{"formula": "SiTe2", "case": "sheet, two layers, parallel, Te over Si", "xc": "PBE+D3(BJ)", "work function [eV]": 4.8}
{"formula": "YSc2N3", "sg": "P-3m1, No. 164", "xc": "DFT (PBE)", "formation energy [eV per atom]": -1.8}
{"formula": "CoPt2Ni", "sg": "Pmmm, No. 47", "xc": "EAM (force field)", "shear modulus (Hill average) [GPa]": 60.90, "Young's modulus (Hill average) [GPa]": 167.5, "highest zone-centre vibration of the computed cell [cm⁻¹]": 245.0, "Poisson's ratio (Hill average)": 0.375, "longitudinal speed of sound in a polycrystal [km/s]": 4.294, "transverse speed of sound in a polycrystal [km/s]": 1.919}
{"formula": "ZrSnSe2S2", "sg": "Cmm2, No. 35", "case": "SL with (m, n) = (4, 4)", "xc": "DFT (PBEsol)", "density [g/cm³]": 4.857, "mean distance to the nearest neighbour [Å]": 2.552, "lattice constant a [Å]": 8.710, "lattice constant b [Å]": 8.835, "lattice constant c [Å]": 15.35, "mean distance from S to its 3 nearest neighbours [Å]": 2.560}
{"formula": "SnBiSbTe4", "case": "two-dimensional crystal, bilayer, parallel stacking, Te over Bi", "xc": "rVV10", "binding energy of the two layers [J/m²]": 0.368}
{"formula": "PdPtAu2", "sg": "P-6m2, No. 187", "case": "SL with (m, n) = (2, 2)", "xc": "AM05", "remark": "doubtful: it includes the strain energy of another functional's geometry", "formation energy [eV per atom]": 0.0}
{"formula": "Ag", "sg": "C2/m, No. 12", "xc": "EAM (force field)", "volume [Å³ per atom]": 17, "experimental value": "Ag (Fm-3m): volume 16.87 Å³/atom (diffraction)"}
{"formula": "Nb2AsP", "sg": "Pmn21, No. 31", "case": "SL with (m, n) = (2, 2)", "xc": "DFT (PBEsol)", "mean distance from As to its 6 nearest neighbours [Å]": 2.605}
{"formula": "GeZrO4", "sg": "Pc, No. 7", "xc": "r2SCAN meta-GGA", "remark": "doubtful", "hole mass (harmonic mean over directions) [m_e]": 3.073}
{"formula": "Cr2RhCo", "sg": "Fm-3m, No. 225", "xc": "DFT (PBEsol)", "density of states within about 0.4 eV of the Fermi level [states/eV per atom]": 1.177, "spin polarisation near the Fermi level [%]": 64.68, "largest spin moment on one atom [μB]": 2.017}
{"formula": "ZrTiGe2", "sg": "Pmn21, No. 31", "xc": "PW91", "density of states within about 0.4 eV of the Fermi level [states/eV per atom]": 0.417}
{"formula": "PdPtGeSi", "sg": "Pm, No. 6", "case": "SL with (m, n) = (1, 1)", "xc": "PET-OMat-S (machine-learned potential)", "bulk modulus [GPa]": 143}
{"formula": "SnSSe", "case": "sheet, two layers, turned 180°, Se over S", "xc": "rev-vdW-DF2", "remark": "doubtful", "electron affinity [eV]": 6.0}
{"formula": "Ta3Sb", "sg": "Pm-3n", "xc": "SCAN", "density of states within about 0.4 eV of the Fermi level [states/eV per atom]": 0.408}
{"formula": "MoSTe", "case": "two-dimensional crystal, 2L, θ = 180°, S atop Te", "xc": "r²SCAN+rVV10", "remark": "doubtful", "ionization potential [eV]": 3.4}
{"formula": "Co2PdPtNi2", "sg": "P3m1, No. 156", "case": "SL with (m, n) = (2, 2)", "xc": "DFT (PBEsol)", "density of states within about 0.4 eV of the Fermi level [states/eV per atom]": 1.193, "spin polarisation near the Fermi level [%]": -64.86, "largest spin moment on one atom [μB]": 1.853}
{"formula": "GaAlP2", "sg": "Pmc21, No. 26", "xc": "GFN1-xTB (tight binding)", "volume [Å³ per atom]": 22}
{"formula": "In2AlGaAs2Bi2", "sg": "Pmm2, No. 25", "case": "SL with (m, n) = (1, 1)", "xc": "DFT (PBE)", "computed band gap [eV]": 0.0}
{"formula": "Cs2SnBr3Cl3", "sg": "R3m, No. 160", "case": "SL with (m, n) = (1, 1)", "xc": "PET-MAD-S 1.6 (machine-learned potential)", "shear modulus (Hill average) [GPa]": 5.13, "Young's modulus (Hill average) [GPa]": 13.32, "highest zone-centre vibration of the computed cell [cm⁻¹]": 286.3, "Poisson's ratio (Hill average)": 0.299, "longitudinal speed of sound in a polycrystal [km/s]": 2.136, "transverse speed of sound in a polycrystal [km/s]": 1.145}
{"formula": "In2NSb", "sg": "P-4m2, No. 115", "xc": "optB88-vdW", "volume [Å³ per atom]": 25}
{"formula": "NaLaTiSnO6", "sg": "P4/mmm, No. 123", "case": "SL with (m, n) = (2, 2)", "xc": "DFT (PBEsol)", "mean electron effective mass [electron masses]": 0.68}
{"formula": "BiSbSTe2", "case": "sheet, two layers, parallel, Te over Sb", "xc": "PBE+D3(BJ)", "lattice constant a [Å]": 4.173, "mean distance to the nearest neighbour [Å]": 2.961, "height between the outermost atoms [Å]": 16.98, "spacing of the two layers' centres [Å]": 10.02}
{"formula": "BiSbTe3", "case": "two-dimensional crystal", "xc": "PBE+D3(BJ)", "lattice constant a [Å]": 4.290, "mean distance to the nearest neighbour [Å]": 3.051, "height between the outermost atoms [Å]": 7.500}
{"formula": "VCrMo2N4", "sg": "P-3m1, No. 164", "case": "SL with (m, n) = (1, 1)", "xc": "DFT (PBE)", "remark": "doubtful", "density [g/cm³]": 7.853, "mean distance to the nearest neighbour [Å]": 2.086, "lattice constant a [Å]": 2.805, "lattice constant c [Å]": 10.88, "mean distance from Cr to its 6 nearest neighbours [Å]": 2.047, "mean distance from V to its 6 nearest neighbours [Å]": 2.071}
{"formula": "GeSb2Se4", "case": "sheet", "xc": "DFT-LDA", "remark": "doubtful: the gap is so narrow that the bands may be crossed or inverted", "computed smallest direct gap [eV]": 0.398}
{"formula": "Be2IBr3", "sg": "Cm, No. 8", "xc": "HSE06@PBE", "computed band gap [eV]": 5.9}
{"formula": "AlInN2", "sg": "Cm, No. 8", "xc": "r2SCAN meta-GGA", "mean electron effective mass [electron masses]": 0.18}
{"formula": "ZrAlFe4", "sg": "Pmma", "case": "2 + 2 superlattice", "xc": "DFT (PBEsol)", "mean distance from Al to its 16 nearest neighbours [Å]": 2.809}
{"formula": "NbMoS4", "sg": "Cm", "xc": "r²SCAN+D3(BJ)", "volume [Å³ per atom]": 18}
{"formula": "ErAu", "sg": "Cmcm", "xc": "PET-OMat-S (machine-learned potential)", "formation energy [eV per atom]": -0.9}
{"formula": "Bi2Se3", "case": "two-dimensional crystal, 2L, θ = 180°, Se atop Bi", "xc": "PBE+D3", "electron affinity [eV]": 5.1}
{"formula": "RbKCl2", "sg": "P4/mmm", "case": "2 + 2 superlattice", "xc": "DFT (PBE)", "density [g/cm³]": 2.719, "mean distance to the nearest neighbour [Å]": 3.374, "lattice constant a [Å]": 3.906, "lattice constant c [Å]": 15.65, "mean distance from K to its 8 nearest neighbours [Å]": 3.351, "mean distance from Rb to its 8 nearest neighbours [Å]": 3.419, "experimental value": "K0.5Rb0.5Cl (alloy, rock salt, Fm-3m): density 2.434 g/cm³ (300 K, X-ray density)"}